Calculated properties

RbRuS2 [C2/c] was studied in PET-OMat-S (machine-learned potential), where its shear modulus (Hill average) equals 11.52 GPa, its Young's modulus (Hill average) equals 29.45 GPa, its Poisson's ratio (Hill average) equals 0.278, its longitudinal speed of sound in a polycrystal equals 3.149 km/s, its transverse speed of sound in a polycrystal equals 1.745 km/s and its elastic Debye temperature equals 191.7 K.

V8CrMo3 [C2/m] (+1.5% biaxial strain in the (100) plane) was studied in DFT-r2SCAN, where its lattice constant a equals 8.601 Å, its lattice constant b equals 6.129 Å, its lattice constant c equals 6.677 Å, its density equals 7.478 g/cm³, its mean distance to the nearest neighbour equals 2.573 Å and its shortest distance from V to its first shell of neighbours equals 2.543 Å.

Within DFT-r2SCAN, In3AlSb2As2 [P3m1] is found to have a formation energy of -0.31 eV per atom.

MnFe5Co2 [Pmmm] was studied in MACE-MPA-0 (machine-learned potential) (remark: without LO-TO splitting), where its highest zone-center phonon frequency equals 279 cm⁻¹.

C6Cl4S4 [P21/c] (ε_[001] = -1.2%, uniaxial) was studied in r2SCAN+D3(BJ), where its hole mass (harmonic mean over directions) equals 2.963 m_e, its energy relative to the unstrained cell equals -0.002 meV/atom and its uniaxial stress, positive in tension equals -0.035 GPa.

Au2InGa4 [C2/m] was studied in DFT-PBEsol, where its mean distance from the Au site to its 10 nearest neighbours equals 2.899 Å.

Within DFT-r2SCAN, Fe2In3 [P-3m1] (under biaxial strain of +2% in the (0001) plane, other dimensions fixed) is found to have a net magnetic moment of 1.00 μB per atom.

Within MS2, SbSO [I4/mmm] (at 6 GPa) is found to have a density of states within about 0.2 eV of the Fermi level of 0.085 states/eV per atom.

Ga2Al4P3As3 [Cm] was studied in DFT-r2SCAN, where its volume equals 21.6 Å³ per atom.

Sr6N2BiAs [Fm-3m] was studied in DFT-PBEsol, where its lowest optical phonon at the zone centre (negative if imaginary) equals -31.87 cm⁻¹.

Within mTASK, Mg6GeO8 [Fm-3m] (remark: doubtful: the differences between the cells may be largely numerical noise or rounding) is found to have a mean electron effective mass of 0.44 electron masses.

Within DFT-r2SCAN, BaCoS2O8 [R-3] is found to have a largest spin moment on one atom of 2.738 μB.

AlPSiS [P3m1] was studied in HLE16, where its hole mass (harmonic mean over directions) equals 0.907 m_e.

CuAu-ordered CuInS2 (ε_[110] = -1%, uniaxial) was studied in DFT-PBEsol, where its energy relative to the unstrained cell equals 0.279 meV/atom and its uniaxial stress, positive in tension equals -0.403 GPa.

cubic CoGe (biaxially strained by +0.75% in the (111) plane) was studied in DFT-r2SCAN, where its lattice constant a equals 4.594 Å, its density equals 9.015 g/cm³, its mean distance to the nearest neighbour equals 2.358 Å, its shortest distance from Co to its first shell of neighbours equals 2.344 Å, its longest distance from Co to its first shell of neighbours equals 2.837 Å and its strain normal to the (111) plane equals -0.513 %. In the lab, unstrained CoGe (Ni3Sn4 type, C2/m) shows a density of 8.24 g/cm³ (pycnometric). In the lab, unstrained CoGe (cubic B20 (FeSi type), P213) shows a = 4.637 Å (powder, earlier published value).

Within HSE06+D3, GeCl4 [C2/c] is found to have a mean distance from the Cl site to its first shell of neighbours of 2.111 Å.

Within DFT-PBEsol, PdTi7Ge4 [P-3m1] is found to have a formation energy of -0.61 eV per atom.

C13H9NSe [P212121] (at 2 GPa) was studied in HSE06+D3(BJ) (remark: without LO-TO splitting), where its highest zone-center phonon frequency equals 3266 cm⁻¹.

chalcopyrite AgInS2 (ε_[110] = -1.5%, uniaxial) was studied in DFT-HSE06, where its computed smallest direct gap equals 1.558 eV and its hole mass (harmonic mean over directions) equals 0.442 m_e. In the lab, unstrained AgInS2 (chalcopyrite, I-42d) shows a band gap of 1.9 eV (direct, at unspecified low temperature, electroreflectance).

Within WC, HfV [Pm-3m] (moments aligned in the same direction) is found to have a net magnetic moment of 0.74 μB per atom.

Within DFT-r2SCAN, Au4MnS4 [I-42m] is found to have a volume of 21.3 Å³ per atom.

Within DFT-PBEsol, Ba4SbTe2Cl [I4/mmm] is found to have a volume of 40.7 Å³ per atom.

Ca2Au2Cd3 [C2/m] (at the lattice parameters of Ca2Au2Ag3) was studied in DFT-r2SCAN, where its density of states within about 0.2 eV of the Fermi level equals 0.405 states/eV per atom.

CoPt4Fe3 [I4/mmm] was studied in PET-OMat-S (machine-learned potential) (remark: not the ground state), where its volume equals 13.8 Å³ per atom.